K2SO4 (Pnma) by r2SCAN0 (remark: without LO-TO splitting) => highest optical phonon frequency at Γ 1218 cm^-1; vs measured: highest zone-centre phonon 1146 cm⁻¹ (powder, Raman)
BaEr2ZnO5 (Pnma) by r2SCAN meta-GGA => a-axis length 12.220 Å, cell parameter along the b axis 5.662 Å, c lattice constant 7.000 Å; vs measured: a = 12.262, b = 5.681, c = 7.032 Å (diffraction, on the paper's own axes)